Calculated properties

Crystal, Symmetry, Theory, Result, experiment
Pt₅Zn₆, "Immm, #71", r2SCAN meta-GGA, formation enthalpy -0.57 eV per atom, -
CrPuO₆, "C2, #5", r2SCAN+rVV10, electron effective mass 15.00 mₑ, -
TiRhAs, "F4̄3m, #216", r2SCAN meta-GGA, volume per atom 16.7 Å³ per atom, TiRhAs (Pnma): volume = 14.88 Å³/atom (diffraction)
SrZn(OH)₄·H₂O, "P1̄, #2", r2SCAN meta-GGA, second-order elastic constant C44 10.3 GPa; second-order elastic constant C55 13.9 GPa; second-order elastic constant C66 16.2 GPa; second-order elastic constant C14 1.1 GPa; second-order elastic constant C15 1.6 GPa; second-order elastic constant C16 -0.2 GPa, -
Ti₄CN, "P2/m, #10", r2SCAN meta-GGA, interband ε2 at 0.5 eV 24; interband ε2 at 0.75 eV 21; interband ε2 at 1 eV 26; interband ε2 at 1.25 eV 20; interband ε2 at 1.5 eV 20; interband ε2 at 2 eV 17, -
Ca₃Ag₄In₄, "Immm, #71", r2SCAN meta-GGA, Ca 3d projected DOS at the Fermi level (states/eV per Ca atom) 0.45; Ag 4d projected DOS at the Fermi level (states/eV per Ag atom) 0.043; In 5s projected DOS at the Fermi level (states/eV per In atom) 0.071; In 5p projected DOS at the Fermi level (states/eV per In atom) 0.47, -
Y₂Zn₃In, "Fmmm, #69", r2SCAN meta-GGA, interband ε2 at 3 eV 9.5; interband ε2 at 5 eV 8.1, -
MnPS, "Pmn2₁, #31", r2SCAN meta-GGA, Mn 3d projected DOS at the Fermi level (states/eV per Mn atom) 0.38; P 3p projected DOS at the Fermi level (states/eV per P atom) 0.40; S 3p projected DOS at the Fermi level (states/eV per S atom) 0.10, -